First-principles data

compound; space group; system; theory; volume [Å^3/atom]; observed
Pb7Sn3; C2/m; under biaxial strain of -1% in the (001) plane; HSE; 29.7; -
Ta2NbWAg2; Cmmm; -; r2SCAN+SOC; 17.5; -
SrGa2Se2Te2; Cccm; -; r2SCAN+SOC; 30.8; -
RbGeH3; P21/m; -; HISS; 19.0; -
NbW; Imma; -; PET-MAD-S 1.6 (machine-learned potential); 16.9; -
NbVN; P4/nmm; -; HSE12+SOC; 11.4; -
LiTiNO; Pmmn; -; OFR2; 9.0; -
MgZn2S3; P3m1; at 0.5 GPa; LDA; 19.9; -
AcScSO6; P312; -; optB88-vdW; 13.1; -
HgGaI4; P-1; -; PET-MAD-S 1.6+D3(BJ) (machine-learned potential); 38.4; -
Y2ZrAs3; I4/mmm; -; GGA-PBEsol; 22.2; -
Al6P5As; P-4m2; -; r²SCAN; 20.9; -
Ti2PtPdGa2; P-6m2; -; r2SCAN-L; 15.3; -
Bi3SbS3Te3; Pm; -; PET-OMat-S+D3(BJ) (machine-learned potential); 29.0; -
c-TiS2; -; under biaxial strain of -1.5% in the (110) plane; OFR2; 18.7; unstrained TiS2 (C2/m): volume = 39.12 Å³/atom (diffraction)
alpha′-Ag3In; Pm-3m; -; MS2; 17.7; volume = 17.79 Å³/atom (diffraction)
rock-salt ScP; -; -; r²SCAN; 18.9; volume = 18.74 Å³/atom (diffraction)
Ir4Cu; I4/m; -; r2SCAN+D3(BJ); 13.6; -
GaSbS2; P2/c; -; BEEF-vdW; 22.6; -
MgIn2Se4; I422; -; PET-OMat-S (machine-learned potential); 27.0; -
YCoRuP2; F222; -; r2SCAN-L; 14.6; -
rutile HfO2; -; pressurized to 2.5 GPa; r²SCAN; 12.4; HfO2 (P21/c) at ambient pressure: volume = 11.53 Å³/atom (diffraction)
LaYS2; R3m; -; PET-OMat-S (machine-learned potential); 23.6; -
MgCdZn3O5; R3m; -; r²SCAN; 12.6; -
LaCu2Si; R-3m; -; HISS; 18.7; -
RbSc2Cl7; Cmmm; +3% biaxial strain in the (001) plane; PET-OMat-S (machine-learned potential); 28.4; -
Ti2AlN MAX phase; -; under biaxial strain of -1% in the (0001) plane; r²SCAN; 12.9; -
Hg3As2I2; P-1; -; r2SCAN+D3(BJ); 31.2; -
Zr2Se; P63/mmc; -; GGA-PBEsol; 21.1; Zr2Se (Pnnm): volume = 19.91 Å³/atom (diffraction)
Sr3Fe2O5; Immm; -; HSE; 14.6; -
Mg3Hf3Ni5Pd; Cmm2; -; SOGGA; 15.3; -
NbZrTa2N4; Pmm2; -; GGA-PBEsol; 10.7; -